Benchmark for Ca7Ge6 (Pnma)

Volume: calculated: DFT-r2SCAN 25.61 Å³/atom | measured: 25.75 Å³/atom (diffraction)